First-principles data

1. MgAl2B6 (space group P6/mmm), (10-10) surface, 13.6 Å film: MS-B86bl density of states within about 0.2 eV of the Fermi level 0.151 states/eV per atom
2. trigonal CdI$_{2}$ (space group P$\bar{3}$m1): HSE06+D3(BJ) computed widest gap near the Fermi level 3.202 eV, computed gap between filled and empty levels 3.202 eV; vs measured: CdI2 (4-layer polytype, P-3m1): band gap = 3.1 eV (film, 150 nm, 295 K, optical absorption)
3. trigonal Pt$_{3}$TeS$_{2}$Se$_{3}$ (space group P3m1), neutral sulfur monovacancy (site 1 of 2), 36 atoms per supercell, pure elements as reference: r²SCAN+D3(BJ) formation energy 2.24 eV
4. monoclinic Y$_{2}$FeRu$_{3}$As$_{2}$P$_{2}$ (space group C2): HSE density of states within about 0.4 eV of the Fermi level 0.261 states/eV per atom, energy of mixing from YRu2AsP and YFe2AsP in the I4mm structure 11.31 meV/atom
5. tetragonal ordered Cd$_{0.5}$Zn$_{0.5}$Si$_{0.5}$Ge$_{0.5}$As$_{2}$ (space group I$\bar{4}$): GGA-PBEsol volume 23.1 Å³ per atom
6. Pd$_{3}$AuSn, slab model of the (001) surface, around 9 Å in thickness, indices relative to the ordered structure's axes, outermost Sn exchanged for In: r²SCAN density of states within about 0.2 eV of the Fermi level 0.376 states/eV per atom
7. monoclinic Ba$_{8}$Au$_{2}$P (space group C2/m): MACE-MPA-0 (machine-learned potential) shear modulus (Hill average) 8.04 GPa, Young's modulus (Hill average) 20.94 GPa, Poisson's ratio (Hill average) 0.301, longitudinal speed of sound in a polycrystal 2.478 km/s, transverse speed of sound in a polycrystal 1.321 km/s, elastic Debye temperature 119.4 K
8. tetragonal Ti$_{2}$CuPtAl$_{4}$ (space group P4/mmm): GGA-PBEsol (remark: doubtful: the average over energy may be far from the value at the Fermi level itself, and can even change the other way) density of states within about 0.4 eV of the Fermi level 0.484 states/eV per atom
9. orthorhombic BaMg$_{2}$MnSe$_{4}$ (space group Cmcm), neutral krypton interstitial, simulation box of 32 atoms: rMS-RPBEl net spin moment of the cell 0.001 μB, largest spin moment on one atom 4.281 μB
10. tetragonal BaIrGe$_{3}$ (space group I4mm), gallium replacing germanium (4-fold site), substitution level 1/15: HSE substitution energy 0.18 eV
11. tetragonal Ca$_{4}$In$_{2}$O (001) surface (space group I4$_{1}$/amd), 6.8 Å thick layer: HISS (remark: doubtful: it includes the strain energy of another functional's geometry) surface energy 0.74 J/m²
12. orthorhombic ScSeCl (space group Pmmn): DFT-LDA computed band gap 1.28 eV
13. rhombohedral ZnGeH$_{6}$ (space group R$\bar{3}$): MS-B86bl density of states within about 0.4 eV of the Fermi level 0.097 states/eV per atom
14. monoclinic ordered Ba$_{2}$Sn$_{0.5}$Ge$_{0.5}$O$_{4}$ (space group Pm): r²SCAN computed band gap 3.32 eV
15. AuSn$_{4}$, slab model of the (001) surface, ca. 10 Å thick, outermost tin exchanged for indium: GGA-PBEsol mean distance to the nearest neighbour 2.745 Å, height between the outermost atoms 8.305 Å, distance from a replaced site to the nearest atom of the rest of the film 2.707 Å
16. tetragonal Co$_{3}$Cu (110) surface (space group P4/mmm), 3.5 Å thick layer: r²SCAN computed band gap 0.00 eV
17. tetragonal ordered BaTe$_{0.5}$Se$_{0.5}$ (space group P4/mmm): DFT-LDA (remark: doubtful: it includes the strain energy of another functional's geometry) energy of mixing from BaTe and BaSe in the Pm-3m structure 22.49 meV/atom
18. monoclinic ordered Sc$_{2}$Hf$_{0.5}$Ti$_{0.5}$O$_{5}$ (space group Cm), neutral scandium monovacancy (site 3 of 4), simulation box of 48 atoms: HSE computed widest gap near the Fermi level 2.622 eV, computed gap between filled and empty levels 0.187 eV, net spin moment of the cell 3 μB, largest spin moment on one atom 0.812 μB
19. triclinic Au$_{7}$Sb$_{3}$ (space group P$\bar{1}$), neutral gold antisite on the antimony site (10-fold site), simulation box of 30 atoms: GGA-PBEsol mean outward shift of the defect site's first shell of neighbours -0.054 Å, largest shift of a host atom 0.071 Å
20. rhombohedral Ca$_{2}$LuSbO$_{6}$ (space group R$\bar{3}$), neutral oxygen monovacancy, 40 atoms per supercell, pure elements as reference: MACE-MPA-0 (machine-learned potential) formation energy 4.28 eV
21. orthorhombic CrRh$_{5}$ (space group Cmmm): SevenNet-l3i5 (machine-learned potential) formation energy -0.08 eV per atom
22. monoclinic ordered MgAl$_{1.5}$Ga$_{0.5}$Te$_{4}$ (space group C2): B3PW91 computed band gap 2.84 eV
23. CoCu (space group R-3m), (10-11) surface, 4.3 Å film: PBEsol+DMFT largest lasting moment of a d shell in the paramagnet 1.021 μB, largest instantaneous moment of a d shell 1.678 μB, mass enhancement of the quasiparticles 2.775
24. tetragonal CaZn$_{2}$Al$_{2}$ (110) surface (space group P4/nmm), 6.2 Å thick layer: r²SCAN+D3(BJ) surface energy 1.31 J/m²
25. tetragonal Ca$_{5}$Ge$_{3}$ (space group I4/mcm), neutral calcium monovacancy (5-fold site), Ge-rich environment, 32 atoms per supercell: PET-OMat-S (machine-learned potential) formation energy 1.08 eV
26. β2-Na2ThF6: OFR2 computed band gap 6.70 eV
27. rhombohedral MnIn$_{2}$GeO$_{6}$ (space group R3), neutral indium monovacancy (site 2 of 2), simulation box of 40 atoms: r²SCAN computed widest gap near the Fermi level 0.773 eV, computed gap between filled and empty levels 0.773 eV
28. Hf2RhAl3 (space group R-3m): TASK density of states within about 0.4 eV of the Fermi level 0.580 states/eV per atom
29. ScAlO3 perovskite (space group Pnma): DFT-LDA (remark: doubtful: it includes the strain energy of another functional's geometry) formation energy -3.67 eV per atom
30. orthorhombic TiV$_{5}$ (100) surface (space group Cmmm), 4.3 Å thick layer: GGA-PBEsol work function 4.40 eV
31. trigonal Pb$_{6}$SSe$_{2}$Te$_{3}$ (space group P3m1): HSE computed widest gap near the Fermi level 0.826 eV, computed gap between filled and empty levels 0.826 eV
32. orthorhombic Ca$_{2}$SnO$_{4}$ (space group Pbam), rhenium replacing tin, substitution level 1/4: DD-RSH-CAM computed gap between filled and empty levels 3.880 eV, net spin moment of the cell 3 μB, largest spin moment on one atom 1.888 μB